Computed values

We ran PBE on MnCd (Pm-3m, no. 221) and found that its calculated density is 7.831 g/cm3, its average nearest-neighbor distance is 2.846 Å, its cell parameter a is 3.286 Å and its average nearest-neighbor distance at the 8-coordinate Cd site is 2.846 Å. When ordered Ga0.5Al1.5O3 (R32, no. 155) (R32 site ordering, fraction of unlike pairs = 50%) is calculated with PBE, the calculated density is 4.518 g/cm3, the average nearest-neighbor distance is 1.893 Å, the cell parameter a is 4.870 Å and the unit-cell edge length c is 26.49 Å. We ran PBEsol on hafnium oxide (HfO2) (Pbca, no. 61) and found that its calculated density is 8.989 g/cm3, its average nearest-neighbor distance is 2.042 Å, its cell parameter a is 5.510 Å, its b lattice parameter is 9.844 Å, its unit-cell edge length c is 5.736 Å and its average nearest-neighbor distance at the 6-coordinate Hf site is 2.083 Å. Measurements on it find a = 5.06, b = 10.017, c = 5.228 Å (diffraction, on the paper's own axes). Measurements on HfO2 (tetragonal, P42/nmc) find a density of 10 g/cm³ (high-temperature form). When B32 lithium aluminide is calculated with PBE, the calculated density is 1.758 g/cm3, the average nearest-neighbor distance is 2.750 Å, the cell parameter a is 6.352 Å and the average nearest-neighbor distance at the 8-coordinate Al site is 2.750 Å. In the lab, it shows a density of 1.725 g/cm³ (δ, cubic) and a = 6.373 Å (cubic). When Sb2Al3P4As (R3m, no. 160) is calculated with PBEsol, the calculated density is 3.526 g/cm3, the average nearest-neighbor distance is 2.429 Å, the cell parameter a is 3.870 Å, the unit-cell edge length c is 57.01 Å and the average nearest-neighbor distance at the 4-coordinate Sb site is 2.802 Å. When AlNbC2 (P3m1, no. 156) is calculated with PBEsol, the calculated density is 5.043 g/cm3, the average nearest-neighbor distance is 2.052 Å, the cell parameter a is 3.520 Å, the unit-cell edge length c is 8.832 Å and the first-shell ⟨d⟩ at the Nb site is 2.095 Å. We ran rev-vdW-DF2 on ordered WZrSe3.5Te0.5 (P3m1, no. 156) and found that its calculated density is 7.297 g/cm3, its average nearest-neighbor distance is 2.643 Å, its cell parameter a is 3.516 Å, its unit-cell edge length c is 26.16 Å and its average nearest-neighbor distance at the 6-coordinate Zr site is 2.674 Å. We ran r²SCAN on Mg2YTaO6 (P4/mmm, no. 123) and found that its calculated density is 4.963 g/cm3, its average nearest-neighbor distance is 2.127 Å, its cell parameter a is 4.104 Å, its unit-cell edge length c is 8.233 Å and its average nearest-neighbor distance at the 6-coordinate Y site is 2.096 Å. When In3NSb2 (P3m1) is calculated with r²SCAN, the calculated density is 5.926 g/cm3, the average nearest-neighbor distance is 2.507 Å, the cell parameter a is 4.255 Å, the unit-cell edge length c is 10.76 Å and the average nearest-neighbor distance at the 4-coordinate Sb site is 2.773 Å. We ran PBE on Ca2GaVO6 (P21/c, no. 14) and found that its calculated density is 4.409 g/cm3, its average nearest-neighbor distance is 1.978 Å, its cell parameter a is 7.711 Å, its b lattice parameter is 5.338 Å, its unit-cell edge length c is 5.431 Å and its cell angle beta (conventional cell) is 90.03 deg. When LaBi2O4Cl (P4/mmm, no. 123) is calculated with PBE, the calculated density is 7.405 g/cm3, the average nearest-neighbor distance is 2.450 Å, the cell parameter a is 3.988 Å, the unit-cell edge length c is 9.252 Å and the average nearest-neighbor distance at the 8-coordinate La site is 2.505 Å. As measured, LaBi2O4Cl (P4/mmm) has a = 3.955, c = 9.127 Å (X-ray and neutron powder diffraction). We ran PBEsol on HgGe4S5 (I4/mmm, no. 139) and found that its calculated density is 5.573 g/cm3, its average nearest-neighbor distance is 2.566 Å, its cell parameter a is 3.765 Å, its unit-cell edge length c is 27.38 Å and its average nearest-neighbor distance at the 6-coordinate Hg site is 2.749 Å. We ran PBE on gold (Au) (Fm-3m, no. 225) and found that its calculated density is 17.98 g/cm3, its average nearest-neighbor distance is 2.952 Å, its cell parameter a is 4.174 Å and its average nearest-neighbor distance at the 12-coordinate Au site is 2.952 Å. Experiment gives it a density of 19.3 g/cm³ (pure) and a = 4.08 Å (fcc). When cubic BaZrO3 (Pm-3m) (-2.4% uniaxial strain along [001]) is calculated with PBEsol, the calculated density is 6.328 g/cm3, the average nearest-neighbor distance is 2.248 Å, the smallest first-neighbour distance of zirconium is 2.045 Å, the largest Zr–ligand distance in the first coordination shell is 2.106 Å and the mean strain normal to the load axis is 0.517 %. In experiments on unstrained BaZrO3 (cubic, Pm-3m), the density is 6.26 g/cm³ (theoretical (X-ray) density). We ran PBE+D3(BJ) on TiSeTe (P3m1, no. 156) and found that its calculated density is 6.133 g/cm3, its average nearest-neighbor distance is 2.607 Å, its cell parameter a is 3.575 Å, its unit-cell edge length c is 6.226 Å and its average nearest-neighbor distance at the 6-coordinate Ti site is 2.648 Å. Experiment gives TiSeTe (CdI2 type, P-3m1) a density of 5.79 g/cm³ (X-ray diffraction). We ran r²SCAN on PtHgIn (R3m, no. 160) and found that its calculated density is 12.75 g/cm3 and its average nearest-neighbor distance is 2.770 Å.